KLi5Nb6O12 [No. 166] by DFT (r2SCAN) -> theoretical VBM–CBM gap 1.82 eV
CsAgHfSe3 [P21/m] by QSGW -> theoretical VBM–CBM gap 2.02 eV
Sr2Ca3F10 [No. 166] by DFT (r2SCAN) -> theoretical VBM–CBM gap 7.63 eV
LaGdO3 [Pnma] by hybrid DFT (HSE06) -> theoretical VBM–CBM gap 6.12 eV
K2La(NO3)5·2H2O [No. 43] by hybrid DFT (HSE06) -> theoretical VBM–CBM gap 5.62 eV
LiNi5Zn2GeAs [No. 160] by hybrid DFT (HSE06) -> theoretical VBM–CBM gap 0.00 eV
Li6TeS2 [Immm] by an optimally tuned hybrid with spin-orbit coupling -> theoretical VBM–CBM gap 4.23 eV
KSc3In2Se2S4 [No. 12] by r2SCAN+rVV10 -> theoretical VBM–CBM gap 1.04 eV
CuPt-ordered GaAlAs2 by hybrid DFT (HSE06) -> theoretical VBM–CBM gap 1.77 eV
zircon-type AmSiO4 by hybrid DFT (HSE06) -> theoretical VBM–CBM gap 1.98 eV
Rh2Cu2Zn2Ge [No. 139] by hybrid DFT (HSE06) -> theoretical VBM–CBM gap 0.00 eV
half-Heusler ScNiSb by evGW0 -> theoretical VBM–CBM gap 0.81 eV; vs observed: band gap 0.38 eV (Arrhenius fit of resistivity)
Al3BC [No. 73] by hybrid DFT (HSE06) -> theoretical VBM–CBM gap 0.00 eV
Li3Ca2Rh9As7 [No. 174] by r2SCAN+rVV10 -> theoretical VBM–CBM gap 0.00 eV
NiAlSi [No. 216] by DFT (r2SCAN) -> theoretical VBM–CBM gap 0.00 eV
SiO2 [No. 23] by r2SCAN+rVV10 -> theoretical VBM–CBM gap 6.38 eV; vs observed: SiO2 (amorphous): band gap 8.9 eV (approximate)
YIrO4 [No. 14] by hybrid DFT (HSE06) -> theoretical VBM–CBM gap 1.17 eV
Cd9Te7Se2 [No. 115] by hybrid DFT (HSE06) -> theoretical VBM–CBM gap 1.21 eV
Hf8C3N5 [No. 229], treated as non-magnetic by DFT (r2SCAN) -> theoretical VBM–CBM gap 0.00 eV
MoHg7As6P6O [No. 1] by hybrid DFT (HSE06) -> theoretical VBM–CBM gap 0.74 eV
AlF4 [I41/amd] by DFT (r2SCAN) -> theoretical VBM–CBM gap 4.60 eV
Bi12RhTa2TcO28 [No. 1] by hybrid DFT (HSE06) -> theoretical VBM–CBM gap 1.26 eV
Pt5Ag3Ga2 [P-6m2] by revTPSS -> theoretical VBM–CBM gap 0.00 eV
CdInO(BO3) [No. 62] by hybrid DFT (HSE06) -> theoretical VBM–CBM gap 3.48 eV